| Crystal | Space group | System | lab value | Method | Remark | Result |
|---|---|---|---|---|---|---|
| monoclinic LuTaCl8 | P2 | - | - | PET-OMAD-S (machine-learned potential) | doubtful: it includes the strain energy of another functional's geometry | ΔE_f -1.54 eV per atom |
| cubic MgTi2O4 | Fd-3m | +2% biaxial strain in the (001) plane | - | LDA | - | magnetic moment 0.00 Bohr magnetons per atom |
| trigonal Ti2S2SeTe | P3m1 | - | - | rev-vdW-DF2 | - | ΔE_f -1.08 eV per atom |
| ScAlGa6O12 | P1 | - | - | PBE | - | maximum distance from Ga to its first-shell neighbors 2.270 Å |
| tetragonal Y2InN3 | I4/mmm | - | - | PET-OMAD-S (machine-learned potential) | - | compression modulus 158 GPa |
| Li2BiNbO6 | Amm2 | +3% uniaxial strain along [010] | - | B3LYP | - | calculated E_gap 2.15 eV |
| Ta5WC6 | Cmmm | -1.5% uniaxial strain along [001], other dimensions held | - | PBE | - | mean nearest-neighbour distance 2.195 Å; minimum first-shell coordination distance d_min of W 2.195 Å; maximum distance from W to its first-shell neighbors 2.236 Å |
| trigonal ZnSiSb2 | P3m1 | - | - | PBE | - | unit-cell edge length a 4.318 Å; c lattice constant 7.093 Å; theoretical density 4.886 g/cm3; mean nearest-neighbour distance 2.617 Å; minimum first-shell coordination distance d_min of Si 2.582 Å; maximum distance from Si to its first-shell neighbors 2.720 Å |
| cubic RuCo3 | Pm-3m | - | - | r2SCAN | - | magnetic moment 1.74 Bohr magnetons per atom |
| copper(II) oxide | - | two-dimensional (2D) nanosheet, on the lattice of SnO | - | PBEsol | - | workfunction 4.82 eV |
| SnSrHf2O6 | Amm2 | - | - | HSE06@PBE | - | calculated E_gap 4.50 eV |
| monoclinic GaAlN2 | Pm | - | - | HSE06@PBE | - | calculated E_gap 4.45 eV |
| trigonal B2NSb | P3m1 | - | - | PBEsol | - | density of states N(E) averaged over approximately E_F ± 0.2 eV 0.249 states/eV per atom; average v_F 4.383 10⁵ m/s |
| ZrTiSnSe6 | - | sheet | - | LAK | - | electron affinity (EA) 5.36 eV |
| zinc-blende aluminium phosphide | - | - | - | PET-OMat-S (machine-learned potential) | - | G_H 47.73 GPa; VRH Young's modulus 119.9 GPa; C11 125.8 GPa; C12 60.12 GPa; C44 61.32 GPa; isotropic Poisson ratio (VRH) 0.256 |
| Al5P3As2 | I-4m2 | - | - | PBE | - | softest optical mode frequency at q = 0 (negative if unstable) 78.23 1/cm |
| orthorhombic AuCoSn2 | Pmma | - | - | PET-OMat-S (machine-learned potential) | - | ΔE_f -0.11 eV per atom |
| orthorhombic SnSi5Ge6 | Pmm2 | -0.75% uniaxial strain along [010] | - | LDA | - | total energy per atom referenced to zero strain 0.557 meV/atom; tension-positive uniaxial stress -1.110 GPa |
| trigonal NiCuIn | P3m1 | - | - | PBE | doubtful: it includes the strain energy of another functional's geometry | ΔE_f 0.02 eV per atom |
| 4H-ZnS | P63mc | started as P63mc (form 2) | - | PBEsol | doubtful: the k-mesh, or the interpolation on it, may be too coarse | E − E(P63mc, form 1) 0.22 meV/atom |
| tetragonal HfZrC2 | P4/mmm | +0.5% uniaxial strain along [001] | - | LDA | - | density of states N(E) averaged over approximately E_F ± 0.2 eV 0.146 states/eV per atom |
| InBN2 | Pmmn | - | - | LDA | - | hole eff. mass (directional harmonic avg.) 0.313 m_e |
| hexagonal LaNi2Si3 | P6/mmm | - | - | PBEsol | - | ΔE_f -0.69 eV per atom |
| tetragonal SrMnBi2 | I-4m2 | +2.25% uniaxial strain along [110] | - | PW91 | - | magnetic moment 0.00 Bohr magnetons per atom |
| rhombohedral WSSe | R3m | +1.5% biaxial strain in the (0001) plane, other dimensions held | - | SevenNet-l3i5+D3(BJ) (machine-learned potential) | - | softest optical mode frequency at q = 0 (negative if unstable) 160.4 1/cm |
| tetragonal Sc3Al2N5 | I4/mmm | - | - | r2SCAN | - | ΔE_f -1.74 eV per atom |
| GeSi2O6 | C222 | +1% uniaxial strain along [001] | - | PBE | - | average volume per atom 14.9 Å³/atom |
| tetragonal PbZrO2Se | P4/mmm | - | - | PBE0 | - | calculated E_gap 2.17 eV |
| rhombohedral strontium titanium oxide | R3m | - | SrTiO3 (Pm-3m): volume 11.91 Å³/atom (diffraction) | rigid-ion Morse (force field) | doubtful | average volume per atom 12.1 Å³/atom |
| Sn5Ge3 | Cm | +2% uniaxial strain along [010] | - | r2SCAN | - | maximum distance from Sn to its first-shell neighbors 2.841 Å; mean lateral strain ε_lat -0.450 % |
| zircon-type lutetium vanadate | I41/amd | +4.5% uniaxial strain along [001], other dimensions held | - | PBE | - | mean nearest-neighbour distance 1.824 Å; minimum first-shell coordination distance d_min of O 1.732 Å; maximum distance from O to its first-shell neighbors 1.732 Å |
| 2H-SnS2 | P-3m1 | +1.6% biaxial strain in the (0001) plane, other dimensions held | unstrained SnS2 (CdI2 type, P-3m1): smallest direct gap 2.88 eV (single crystal, forbidden direct transitions, optical absorption) | GW (G0W0 from LDA) | - | calculated E_g (direct) 2.235 eV |